layered hexagonal AlN [P6$_3$/mmc], (10$\bar{1}$0)-oriented surface, 17.2 Å thick layer
functional: MS2
ionization potential: 4.62 eV
experiment: AlN (P63mc): ionisation energy 9.5 eV (air-exposed epitaxial film, unchanged after sputter and anneal, synchrotron ARUPS)

beta-TaNO [P21/c], (001) surface, 10.2 Å film
functional: PBE0@PBE
ionization potential: 8.05 eV

LiNbO3-type TaLiO$_3$, (11$\bar{2}$0)-oriented surface, 10.3 Å thick layer
functional: WC
ionization potential: 6.72 eV

GaAs, film with its surfaces parallel to the (110) planes, thickness t ≈ 8 Å
functional: MS2
ionization potential: 5.19 eV

WMoS2Se2 [Cm], sheet, 1 layer
functional: r²SCAN+rVV10
ionization potential: 5.71 eV

ZnHgSeTe [R3m], (11-20) surface, 4.3 Å film
functional: HSE06 hybrid DFT
ionization potential: 5.96 eV

Sc$_2$SeS$_2$, 2D sheet
functional: GGA-PBEsol
ionization potential: 6.41 eV

Ag$_2$CO$_3$ [P2$_1$/m], (001)-oriented surface, 5.0 Å thick layer
functional: RPBE
ionization potential: 5.55 eV

alpha-Ga2O3 [R-3c], (0001) surface, 6.8 Å film
functional: GGA-PBE
ionization potential: 7.07 eV

HfSeS [P3m1], 2D sheet, 4 monolayers
functional: DFT-LDA
remark: doubtful
ionization potential: 5.78 eV

ordered Sn$_{0.5}$Ge$_{0.5}$ [F$\bar{4}$3m], (110)-oriented surface, H-terminated 8.6 Å slab
functional: r2SCAN meta-GGA
ionization potential: 4.63 eV

CdPbTe$_2$ [R3m], 2D sheet, 2 monolayers
functional: DFT-LDA
remark: doubtful
ionization potential: 5.02 eV

beta-Si$_3$N$_4$ [P6$_3$/m], (0001)-oriented surface, 4.4 Å thick layer
functional: GGA-PBE
ionization potential: 5.84 eV

rock-salt RbBr, (110)-oriented surface, 4.8 Å thick layer
functional: r2SCAN meta-GGA
ionization potential: 5.98 eV

diamond cubic Si, (111)-oriented surface, H-terminated 6.3 Å slab
functional: r2SCAN meta-GGA
ionization potential: 5.10 eV

ordered Mg$_{0.5}$Zn$_{0.5}$O [P3m1], (11$\bar{2}$0)-oriented surface, 6.6 Å thick layer
functional: GGA-PBE
ionization potential: 5.80 eV

GaSe [P-6m2], sheet, 2 layers
functional: r²SCAN+D3(BJ)
ionization potential: 5.72 eV
experiment: GaSe (P-6m2): ionisation energy 5.4 eV (ultraviolet photoemission in ultrahigh vacuum)

Zn$_4$MgSSe$_4$ [R3m], (11$\bar{2}$0)-oriented surface, 6.1 Å thick layer
functional: BLYP
ionization potential: 5.48 eV

iridarsenite (IrAs2) [P21/c], (010) surface, 6.1 Å film
functional: GGA-PBE
ionization potential: 4.99 eV

ordered Hg$_{0.5}$Mg$_{0.5}$Te [R3m], (11$\bar{2}$0)-oriented surface, 9.2 Å thick layer
functional: r2SCAN meta-GGA
ionization potential: 5.61 eV

ordered Sn$_{0.5}$Si$_{0.5}$O$_2$ [P$\bar{4}$2$_1$m], (100)-oriented surface, 4.5 Å thick layer
functional: DFT-LDA
ionization potential: 8.12 eV

ordered In$_{0.5}$Ga$_{0.5}$As [P3m1], (11$\bar{2}$0)-oriented surface, 6.3 Å thick layer
functional: PBE+D3(BJ)
ionization potential: 5.11 eV

SnMgAs$_2$ [R3m], (11$\bar{2}$0)-oriented surface, 8.7 Å thick layer
functional: GGA-PBE
ionization potential: 5.08 eV

Sn$_2$ZrS$_6$, 2D sheet
functional: HSE03
ionization potential: 7.17 eV

CuScS$_2$ [P3m1], (11$\bar{2}$0)-oriented surface, 5.6 Å thick layer
functional: r2SCAN meta-GGA
ionization potential: 5.10 eV

Ga3AlPAs3 [Cm], (010) surface, 4.0 Å film
functional: r2SCAN meta-GGA
ionization potential: 5.68 eV

BiSbSTe$_2$ [R3m], 2D sheet, 2 monolayers
functional: PBEsol+D3(BJ)
remark: doubtful
ionization potential: 4.90 eV

ZnSe, film with its surfaces parallel to the (10$\bar{1}$0) planes, ≈14 Å thick, Se → Te substitution at the outermost Se sites
functional: GGA-PBEsol
ionization potential: 4.88 eV

MgFeF4, (100) film, about 10 Å thick ({110} on the underlying tetragonal axes)
functional: r2SCAN meta-GGA
ionization potential: 5.03 eV

trigonal Te [P3121], (0001) surface, 11.9 Å film
functional: PBE+D3(BJ)
ionization potential: 5.30 eV
experiment: Te (P3121): ionisation energy 4.9 eV (photoemission threshold)

Sn$_2$GeSe$_6$, 2D sheet
functional: DFT-LDA
ionization potential: 6.07 eV

alpha-cristobalite SiO$_2$ [P4$_1$2$_1$2], (001)-oriented surface, 8.8 Å thick layer
functional: PW91
ionization potential: 8.22 eV
experiment: SiO2 (amorphous): ionisation energy 9.4 eV